{"compound": "monoclinic Mg₃CdGe₄O₈", "space_group": "Pm, #6", "method": "optB88-vdW", "remark": "doubtful: it includes the strain energy of another functional's geometry", "formation energy [eV per atom]": -1.9}
{"compound": "tetragonal Ba₂SrTi₃O₉", "space_group": "P4/mmm, #123", "system": "uniaxial strain ∥ [100]: -3%", "method": "r2SCAN", "remark": "doubtful", "hole mass (harmonic mean over directions) [m_e]": 1.215}
{"compound": "baddeleyite-type TaNO", "system": "uniaxial strain ∥ [100]: +2%", "method": "SevenNet-l3i5 (machine-learned potential)", "volume [Å³ per atom]": 11, "experiment": "unstrained TaNO (P21/c): volume = 10.66 Å³/atom (diffraction)"}
{"compound": "TaTi2Al6", "space_group": "C222", "method": "SCAN", "density of states within about 0.2 eV of the Fermi level [states/eV per atom]": 1.037}
{"compound": "cubic wolfram", "space_group": "Im3̄m, #229", "method": "PET-MAD-S 1.6 (machine-learned potential)", "volume [Å³ per atom]": 16, "experiment": "volume = 15.85 Å³/atom (diffraction)"}
{"compound": "monoclinic GeSi₂N₄", "space_group": "Pm, #6", "system": "(100)-plane biaxial strain: -0.8%", "method": "HSE06@PBE", "theoretical smallest direct gap [eV]": 5.022}
{"compound": "rhombohedral elemental antimony", "space_group": "R3̄m, #166", "system": "biaxially strained by +2.25% in the (0001) plane, cell otherwise fixed", "method": "PBEsol", "remark": "doubtful", "density of states within about 0.2 eV of the Fermi level [states/eV per atom]": 0.069}
{"compound": "cubic Be₂Si", "space_group": "Fm3̄m, #225", "system": "(001)-plane biaxial strain: -1%", "method": "SevenNet-l3i5 (machine-learned potential)", "volume [Å³ per atom]": 12}
{"compound": "rhombohedral Hf₂TiNbN₄", "space_group": "R3m, #160", "system": "(0001)-plane biaxial strain: -2%", "method": "PBEsol", "lattice constant a [Å]": 3.046, "lattice constant c [Å]": 31.04, "density [g/cm³]": 11.06, "mean distance to the nearest neighbour [Å]": 2.168, "shortest distance from Nb to its first shell of neighbours [Å]": 2.193, "longest distance from Nb to its first shell of neighbours [Å]": 2.204}
{"compound": "CuAu-ordered Ga₂PAs", "system": "lattice fixed to that of Al₂PAs", "method": "HSE06@PBE", "theoretical smallest direct gap [eV]": 1.815, "experiment": "GaP0.5As0.5 (alloy, F-43m): smallest direct gap = 2.04 eV (polycrystal, 1e+17 carriers per cm³, 300 K, electroreflectance)"}
{"compound": "monoclinic YSc₂In₃N₆", "space_group": "Cm, #8", "method": "PW91", "remark": "doubtful: it includes the strain energy of another functional's geometry", "formation energy [eV per atom]": -0.7}
{"compound": "BaYAu2O5", "space_group": "P4/mmm", "method": "MACE-MPA-0 (machine-learned potential)", "lowest optical phonon at the zone centre (negative if imaginary) [cm⁻¹]": 34.55}